ZrAu₂BaSe₄ [No. 44] was studied in MACE-MPA-0 (machine-learned potential), where its frequency of the lowest Γ-point optical mode (negative values denote imaginary frequencies) equals -70.98 1/cm. Within GGA-PBEsol, WAgO₃ [No. 221] is found to have a frequency of the lowest Γ-point optical mode (negative values denote imaginary frequencies) of 77.17 1/cm. Sn₂AuPd [No. 164] (uniaxial strain ε = +0.75% along [0001]) was studied in GGA-PBE, where its a equals 4.229 angstrom, its cell length c equals 5.721 angstrom, its mass density equals 10.13 g/cc, its mean nearest-neighbour (NN) spacing equals 2.805 angstrom, its shortest Pd–neighbor distance in the first coordination shell equals 2.786 angstrom and its longest center-to-vertex distance in the Pd coordination polyhedron equals 2.861 angstrom. Ag₂SeP [No. 166] was studied in PET-OMat-S (machine-learned potential) (remark: without LO-TO splitting), where its ω_max(Γ) equals 208 1/cm. Na₂Cs₂PBr [No. 99] was studied in HSE06@PBE, where its calculated minimum direct band gap equals 1.042 eV. NiSi2 [Fm-3m] (-1.6% biaxial strain in the (110) plane) was studied in DFT-LDA, where its V/N equals 12.6 Å³/atom. Experimentally, unstrained NiSi2 (Fm-3m) has a volume of 13.17 Å³/atom (diffraction). Within DFT-LDA, InScYN₃ [No. 44] (remark: doubtful) is found to have a hole conductivity effective mass (directional harmonic mean) of 0.614 mₑ. Within GGA-PBE, Pt₃FeCo₄ [No. 139] (biaxial ε_∥ = +2%, (001) plane) is found to have a total magnetic moment per atom of 1.41 μ_B/atom. Hg₂Th [No. 194] (biaxial ε_∥ = -3.6%, (101̄0) plane) was studied in r²SCAN, where its density of states within about 0.2 eV of the Fermi energy equals 0.467 states/eV per atom, its elastic strain energy equals 27.10 meV atom⁻¹ and its mean in-plane normal stress in the tension-positive convention equals -4.406 GPa. Within WC, rocksalt indium nitride is found to have a Poisson's ratio (Voigt–Reuss–Hill average) of 0.256, a longitudinal sound speed in the polycrystalline material of 6.090 km s⁻¹, a transverse acoustic velocity v_T in polycrystalline form of 3.488 km s⁻¹ and a Debye temperature derived from elastic moduli of 496.3 K. When InN (wurtzite, P63mc) is measured, the Debye temperature is 660 K (calorimetric, calorimetry). Within WC, BiAuCs₂Br₆ [No. 123] (3 GPa) (remark: doubtful) is found to have a density of states within about 0.2 eV of the Fermi energy of 0.143 states/eV per atom. Within HSEsol, CdLa₄OS₆ [No. 186] is found to have a calculated minimum direct band gap of 3.311 eV. Within DFT-LDA, Al₂InScN₄ [No. 82] (biaxial ε_∥ = -1%, (001) plane) is found to have a calculated minimum direct band gap of 3.045 eV. Within GGA-PBE, YIn2N3 [P-3m1] is found to have a frequency of the lowest Γ-point optical mode (negative values denote imaginary frequencies) of 93.19 1/cm. Within SCAN, Ag5Ge2 [R-3m] (+1% biaxial strain in the (10-10) plane) is found to have a V/N of 18.1 Å³/atom. AlGaInN₃ [No. 156] was studied in GGA-PBE (remark: without LO-TO splitting), where its ω_max(Γ) equals 625 1/cm. AlEuO₂Br [No. 12] was studied in PBE+U, where its total magnetic moment per atom equals 1.40 μ_B/atom. SnPbSeTe [No. 123] (uniaxial ε_[110] = +2%, ε_⊥ = 0) was studied in PET-OMat-S (machine-learned potential), where its elastic strain energy equals 3.744 meV atom⁻¹ and its σ_uniaxial (tensile > 0) equals 1.809 GPa. Within PET-OMat-S (machine-learned potential), Ga2AlAs3 [Imm2] (+4.5% biaxial strain in the (001) plane, other dimensions held) is found to have a frequency of the lowest Γ-point optical mode (negative values denote imaginary frequencies) of 80.17 1/cm. Within GGA-PBEsol, body-centered cubic molybdenum (4 GPa) is found to have a density of states within about 0.2 eV of the Fermi energy of 0.610 states/eV per atom, a Fermi velocity averaged over the Fermi surface of 8.169 10⁵ m/s and a melting point of 2906 K. As measured, Mo (Im-3m) at ambient pressure has a melting point of 2620 °C (approximate). NiCo₄Rh [No. 156] (uniaxial strain ε = +2.25% along [11̄00]) was studied in PET-OMat-S (machine-learned potential), where its V/N equals 11.7 Å³/atom. HfZrTi2N4 [Cmmm] was studied in GGA-PBE, where its density of states within about 0.2 eV of the Fermi energy equals 0.431 states/eV per atom. ZrGe₂SiS₈ [No. 12] was studied in GGA-PBEsol, where its density of states within about 0.4 eV of the Fermi energy equals 0.180 states/eV per atom. Within HSE, 4H-silicon carbide (starting from the P63mc structure) is found to have a calculated minimum direct band gap of 4.405 eV. When SiC (cubic, F-43m) is measured, the smallest direct gap is 6.0 eV (300 K). Within DFT-LDA, GeBi3SbS7 [P3m1] (-2% biaxial strain in the (0001) plane) (remark: doubtful: the gap is so narrow that the bands may be inverted) is found to have a hole conductivity effective mass (directional harmonic mean) of 0.114 mₑ. Within GGA-PBEsol, NiPtCoFe [No. 47] (uniaxial strain ε = +0.75% along [010]) is found to have a total magnetic moment per atom of 1.40 μ_B/atom. When unstrained Fe0.25Co0.25Ni0.25Pt0.25 (alloy, Fm-3m) is measured, the saturation moment per atom is 1.456 μB (50 K, isothermal magnetization curve). Within GGA-PBEsol, SiGe [P63/mmc] is found to have an enthalpy of formation of 0.26 eV atom⁻¹. A 2D slab of SbAsN₂ was studied in HSE06@PBE, where its calculated electronic band gap equals 2.72 eV. Within GGA-PBE, a 2D slab of InAgI₂ (uniaxial strain of +0.8% parallel to the shortest primitive vector) is found to have an elastic strain energy of 0.076 meV atom⁻¹ and a uniaxial stress as force per unit width (positive for tension) of 0.092 N/m. Within GGA-PBE, HfWSTe₃ [No. 156] (fixed WMoSTe₃ cell) is found to have a calculated electronic band gap of 0.00 eV. Within GGA-PBE, Bi₃Zr₅As [No. 193] is found to have an enthalpy of formation of -0.57 eV atom⁻¹. Within rigid-ion Morse (force field), Zn₂MgO₃ [No. 8] is found to have a V/N of 11.8 Å³/atom.